Calculated properties

When hexagonal NbBaS3 (space group P6_3/mmc, #194) is calculated with PBEsol, the volume is 22.4 Å3/atom. We ran LDA on monoclinic Zr5Te2Se2 (space group C2/m, #12) (biaxially strained by -1% in the (100) plane) and found that its DOS within ~0.2 eV of E_F is 0.601 states/eV per atom, its strain energy per atom is 1.761 meV/atom and its half-trace of the in-plane stress tensor (compression negative) is -1.306 GPa. We ran r2SCAN+D3(BJ) on 312 MAX phase Ti3C2Ge (at 1.5 GPa) and found that its DOS within ~0.4 eV of E_F is 0.296 states/eV per atom. We ran LDA on orthorhombic AlInSc2N4 (space group Pmmm, #47) (remark: without LO-TO splitting) and found that its maximum zone-center phonon frequency (no LO-TO splitting) is 668 cm^-1. When tetragonal RuTiLa2O6 (space group P4/mmm, #123) (at 6 GPa) is calculated with r2SCAN, the volume is 12.0 Å3/atom. We ran PBE+D3(BJ) on Mo2Se3Te (space group Pmn21) (remark: doubtful) and found that its CBM effective mass is 0.50 m0. When monoclinic ZrO2 (space group P2_1/c, #14) (-1% [001] uniaxial strain) is calculated with PBEsol, the strain energy per atom is 0.685 meV/atom and the axial stress under uniaxial loading (tensile positive) is -1.567 GPa. We ran PBE on rhombohedral BiKO2 (space group R-3m, #166) and found that its CBM effective mass is 0.35 m0. When cubic Cu2Se (space group Pn-3m, #224) is calculated with LDA, the C11 is 64.72 GPa, the C12 is 64.90 GPa and the C44 is -1.97 GPa. We ran PBE on hexagonal close-packed Na and found that its DOS within ~0.2 eV of E_F is 0.468 states/eV per atom, its mean Fermi speed is 10.60 10⁵ m/s, its orientationally averaged unscreened plasma frequency is 5.989 eV, its Drude ħω_p (ab-plane component) is 5.987 eV, its c-axis Drude plasma frequency is 5.993 eV and its direction-averaged ρλ is 14.11 10⁻¹⁶ Ω m². Measurements on Na (Im-3m) find a plasma energy of 5.91 eV (from optical plasma edge, core polarisation neglected). Measurements on Na (bcc, Im-3m) find a plasma energy of 5.71 eV (optical). When orthorhombic SiO2 (space group C222_1, #20) (+3% [001] uniaxial strain) is calculated with non-SCC DFTB (tight binding), the volume is 14.3 Å3/atom. Measurements on unstrained SiO2 (C2221) find a volume of 15.08 Å³/atom (diffraction). When tetragonal RuAlLa2Se6 (space group P4/mmm, #123) is calculated with PBEsol (remark: doubtful), the highest spin magnetic moment among all atomic sites is 0.985 Bohr magnetons. When monoclinic Al3B5N8 (space group Cm, #8) (+1% [100] uniaxial strain) is calculated with optB88-vdW, the CBM effective mass is 0.42 m0. When orthorhombic HFeO2 (space group Pmn2_1, #31) is calculated with PBE, the DOS within ~0.2 eV of E_F is 0.450 states/eV per atom, the spin polarisation of the electronic states near the Fermi level is -99.90 % and the highest spin magnetic moment among all atomic sites is 0.843 Bohr magnetons. Measurements on HFeO2 (Pnma) find an ordered moment of 3.8 μB (powder, for Fe, quoted from Bocquet and Kennedy). When rhombohedral In3Ge2 (space group R-3m, #166) is calculated with optB88-vdW, the formation energy per atom is 0.17 eV atom⁻¹. We ran PBE on trigonal VZr5C4 (space group P-3m1, #164) (remark: doubtful: it includes the strain energy of another functional's geometry) and found that its formation energy per atom is -0.64 eV atom⁻¹. When orthorhombic ZnMgO2 (space group Cmmm, #65) (biaxially strained by -0.8% in the (001) plane) is calculated with vdW-DF-cx+U, the strain energy per atom is 0.719 meV/atom and the half-trace of the in-plane stress tensor (compression negative) is -0.971 GPa. When monoclinic InAg (space group C2/m, #12) (biaxially strained by -1.5% in the (001) plane) is calculated with LDA, the lowest optical-branch frequency at the BZ center (negative for an imaginary mode) is 68.10 cm^-1. When Ga4Se3Te3 (space group P2/m) is calculated with LDA, the formation energy per atom is -0.29 eV atom⁻¹. We ran PBE on orthorhombic Ni2FeDy2B6 (space group Cmmm, #65) and found that its lattice parameter a is 7.735 Å, its unit-cell edge length b is 8.682 Å and its unit-cell edge length c is 3.455 Å. When rhombohedral PbCdIn3Ca3 (space group R-3m, #166) is calculated with MACE-MPA-0 (machine-learned potential) (remark: without LO-TO splitting), the maximum zone-center phonon frequency (no LO-TO splitting) is 198 cm^-1. When hexagonal InS (space group P6_3/mmc, #194) (at 2 GPa) is calculated with PBE+D3(BJ), the C33 is 69.67 GPa and the C44 is 14.63 GPa. We ran rev-vdW-DF2 on monoclinic Ge4SSe3 (space group Pm, #6) and found that its harmonic average of the effective mass of holes over crystal directions is 0.480 m0. We ran PBE on rhombohedral TlSbO3 (space group R-3, #148) and found that its volume is 20.2 Å3/atom. When TlSbO3 (P6322) is measured, the volume is 17.40 Å³/atom (diffraction). We ran PBEsol on orthorhombic TiNiSi (space group Pnma) (+1.5% biaxial strain in the (001) plane) and found that its lattice parameter a is 6.184 Å, its unit-cell edge length b is 3.681 Å, its unit-cell edge length c is 6.882 Å, its calculated density is 5.709 g cm⁻³, its mean nearest-neighbour distance is 2.392 Å and its minimum first-shell coordination distance d_min of Si is 2.293 Å. In the lab, TiNiSi (Pnma) shows a = 6.139 Å (powder, Guinier X-ray diffraction, on the paper's own axes). When orthorhombic TaY3O7 (space group Cmcm, #63) is calculated with AM05 (remark: doubtful: it includes the strain energy of another functional's geometry), the formation energy per atom is -3.50 eV atom⁻¹. We ran PBE on AgTlSe (space group Pnma) and found that its calculated energy band gap is 0.61 eV. We ran SevenNet-0+D3(BJ) (machine-learned potential) on RbLiBi2O6 (space group R32) and found that its lowest optical-branch frequency at the BZ center (negative for an imaginary mode) is -210.8 cm^-1. We ran r2SCAN on orthorhombic Pb5SSe4 (space group Immm, #71) (+1.2% [001] uniaxial strain) and found that its volume is 29.0 Å3/atom. We ran PBE on trigonal Mo4ZrHfN6 (space group P3m1, #156) (biaxially strained by +1.6% in the (0001) plane) and found that its out-of-plane strain ε_⊥ for the (0001) orientation is -0.890 %. We ran MACE-MPA-0 (machine-learned potential) on orthorhombic NbScH2 (space group Pmmm, #47) (+2.4% [100] uniaxial strain) and found that its lowest optical-branch frequency at the BZ center (negative for an imaginary mode) is 114.3 cm^-1. We ran rev-vdW-DF2 on SnGeSSe (space group Pmc21) (-2% biaxial strain in the (001) plane) (remark: doubtful: the gap is so narrow that the bands may be inverted) and found that its CBM effective mass is 0.26 m0.